{"formula": "Nb2MgN4", "sg": "Cc", "case": "compare: mixture", "xc": "RPBE", "GGA-RPBE atomic volume [Å^3/atom]": 12.85, "ΔEf (RPBE) [eV/atom]": -0.769}
{"formula": "Hf7O8N4", "sg": "P1", "case": "compare: mixture", "xc": "RPBE", "GGA-RPBE atomic volume [Å^3/atom]": 12.44, "ΔEf (RPBE) [eV/atom]": -2.564}
{"formula": "RhYGe", "sg": "Pnma", "case": "compare: elements", "xc": "RPBE", "GGA-RPBE atomic volume [Å^3/atom]": 19.40, "ΔEf (RPBE) [eV/atom]": -0.960}
{"formula": "Co2LuB6", "sg": "Immm", "case": "compare: mixture", "xc": "RPBE", "GGA-RPBE atomic volume [Å^3/atom]": 8.88, "ΔEf (RPBE) [eV/atom]": -0.427}
{"formula": "cubic Zr3N4", "case": "compare: structure", "xc": "RPBE", "GGA-RPBE atomic volume [Å^3/atom]": 11.40, "ΔEf (RPBE) [eV/atom]": -1.292, "expt.": "volume 10.94 Å³/atom (diffraction)"}
{"formula": "ScCuGe", "sg": "P-62m", "case": "compare: elements", "xc": "RPBE", "GGA-RPBE atomic volume [Å^3/atom]": 16.92, "ΔEf (RPBE) [eV/atom]": -0.632}
{"formula": "MgO2", "sg": "Pa-3", "case": "compare: mixture", "xc": "RPBE", "GGA-RPBE atomic volume [Å^3/atom]": 10.15, "ΔEf (RPBE) [eV/atom]": -1.507, "expt.": "formation enthalpy -148.9 kcal/mol (298 K)"}
{"formula": "BN", "sg": "F-43m", "case": "compare: structure", "xc": "RPBE", "GGA-RPBE atomic volume [Å^3/atom]": 6.05, "ΔEf (RPBE) [eV/atom]": -1.006, "expt.": "volume 5.91 Å³/atom (diffraction), formation enthalpy -266.9 kJ/mol (powder, 298.15 K, fluorine bomb calorimetry)"}
{"formula": "GaPt2I7", "sg": "I41", "case": "compare: mixture", "xc": "RPBE", "GGA-RPBE atomic volume [Å^3/atom]": 47.74, "ΔEf (RPBE) [eV/atom]": -0.258}
{"formula": "Fe3Th7", "sg": "P63mc", "case": "compare: elements", "xc": "RPBE", "GGA-RPBE atomic volume [Å^3/atom]": 25.96, "ΔEf (RPBE) [eV/atom]": -0.100, "highest RPBE on-site magnetic moment [Bohr magnetons]": 0.00}
{"formula": "Au2RbCs", "sg": "C2/c", "case": "compare: mixture", "xc": "RPBE", "GGA-RPBE atomic volume [Å^3/atom]": 44.99, "ΔEf (RPBE) [eV/atom]": -0.342}
{"formula": "PbMo6S8", "sg": "R-3", "case": "compare: mixture", "xc": "RPBE", "GGA-RPBE atomic volume [Å^3/atom]": 20.03, "ΔEf (RPBE) [eV/atom]": -0.612, "highest RPBE on-site magnetic moment [Bohr magnetons]": 0.00, "expt.": "volume 18.63 Å³/atom (diffraction)"}
{"formula": "CuNiO2", "sg": "P3121", "case": "compare: mixture", "xc": "RPBE", "GGA-RPBE atomic volume [Å^3/atom]": 9.98, "ΔEf (RPBE) [eV/atom]": -0.439, "highest RPBE on-site magnetic moment [Bohr magnetons]": 1.21}
{"formula": "BeScGe", "sg": "I41md", "case": "compare: elements", "xc": "RPBE", "GGA-RPBE atomic volume [Å^3/atom]": 16.21, "ΔEf (RPBE) [eV/atom]": -0.543}
{"formula": "solid hydrogen peroxide (H2O2)", "case": "compare: mixture", "xc": "RPBE", "GGA-RPBE atomic volume [Å^3/atom]": 11.33, "ΔEf (RPBE) [eV/atom]": -0.415, "expt.": "volume 8.24 Å³/atom (diffraction)"}
{"formula": "TaC", "sg": "P63/mmc", "case": "compare: structure", "xc": "RPBE", "GGA-RPBE atomic volume [Å^3/atom]": 11.53, "ΔEf (RPBE) [eV/atom]": -0.504, "expt.": "TaC (Fm-3m): volume 11.04 Å³/atom (diffraction), formation enthalpy -142 kJ/mol (298 K)"}
{"formula": "AlInN2", "sg": "I-42d", "case": "compare: mixture", "xc": "RPBE", "GGA-RPBE atomic volume [Å^3/atom]": 13.33, "ΔEf (RPBE) [eV/atom]": -0.448}
{"formula": "DyLi3S3", "sg": "P-31m", "case": "compare: mixture", "xc": "RPBE", "remark": "4f levels left out", "GGA-RPBE atomic volume [Å^3/atom]": 19.96, "ΔEf (RPBE) [eV/atom]": -1.558}
{"formula": "rutile NbO2", "case": "compare: structure", "xc": "RPBE", "GGA-RPBE atomic volume [Å^3/atom]": 12.19, "ΔEf (RPBE) [eV/atom]": -2.327, "expt.": "formation enthalpy -2.75 eV/atom (rutile type); NbO2 (I41/a): volume 11.72 Å³/atom (diffraction)"}
{"formula": "RuSr2N2", "sg": "I4/mmm", "case": "compare: mixture", "xc": "RPBE", "GGA-RPBE atomic volume [Å^3/atom]": 20.22, "ΔEf (RPBE) [eV/atom]": -0.347}
{"formula": "HgTlF3", "sg": "Pm-3m", "case": "compare: mixture", "xc": "RPBE", "GGA-RPBE atomic volume [Å^3/atom]": 20.84, "ΔEf (RPBE) [eV/atom]": -1.455}
{"formula": "NbZrGe", "sg": "I4/mmm", "case": "compare: elements", "xc": "RPBE", "GGA-RPBE atomic volume [Å^3/atom]": 19.10, "ΔEf (RPBE) [eV/atom]": -0.679}
{"formula": "NaBiGe2O6", "sg": "R3", "case": "compare: mixture", "xc": "RPBE", "GGA-RPBE atomic volume [Å^3/atom]": 11.49, "ΔEf (RPBE) [eV/atom]": -1.263}
{"formula": "YSn", "sg": "Cmcm", "case": "compare: elements", "xc": "RPBE", "GGA-RPBE atomic volume [Å^3/atom]": 28.49, "ΔEf (RPBE) [eV/atom]": -0.723}
{"formula": "CuBiOTe", "sg": "P4/nmm", "case": "compare: mixture", "xc": "RPBE", "GGA-RPBE atomic volume [Å^3/atom]": 20.71, "ΔEf (RPBE) [eV/atom]": -0.468}
{"formula": "PdScAs", "sg": "P-62m", "case": "compare: structure", "xc": "RPBE", "GGA-RPBE atomic volume [Å^3/atom]": 17.86, "ΔEf (RPBE) [eV/atom]": -1.049}
{"formula": "Zr5Sb3", "sg": "P63/mcm", "case": "compare: elements", "xc": "RPBE", "GGA-RPBE atomic volume [Å^3/atom]": 23.09, "ΔEf (RPBE) [eV/atom]": -0.647, "highest RPBE on-site magnetic moment [Bohr magnetons]": 0.00}
{"formula": "HfO2", "sg": "P-62m", "case": "compare: structure", "xc": "RPBE", "GGA-RPBE atomic volume [Å^3/atom]": 10.23, "ΔEf (RPBE) [eV/atom]": -3.061, "expt.": "HfO2 (P21/c): volume 11.53 Å³/atom (diffraction); HfO2 (phase not stated): formation enthalpy -1094 kJ/mol, or -3.78 eV/atom"}
{"formula": "CsCl-type PdMg", "case": "compare: elements", "xc": "RPBE", "GGA-RPBE atomic volume [Å^3/atom]": 16.74, "ΔEf (RPBE) [eV/atom]": -0.711, "expt.": "volume 15.78 Å³/atom (diffraction)"}
{"formula": "HgB2S4", "sg": "I-4", "case": "compare: mixture", "xc": "RPBE", "GGA-RPBE atomic volume [Å^3/atom]": 18.16, "ΔEf (RPBE) [eV/atom]": -0.168}
{"formula": "Ti2BiRbO6", "sg": "R3m", "case": "compare: mixture", "xc": "RPBE", "GGA-RPBE atomic volume [Å^3/atom]": 14.28, "ΔEf (RPBE) [eV/atom]": -2.178}
{"formula": "ZnCu2Mg2Si", "sg": "Cmcm", "case": "compare: mixture", "xc": "RPBE", "GGA-RPBE atomic volume [Å^3/atom]": 15.48, "ΔEf (RPBE) [eV/atom]": -0.171}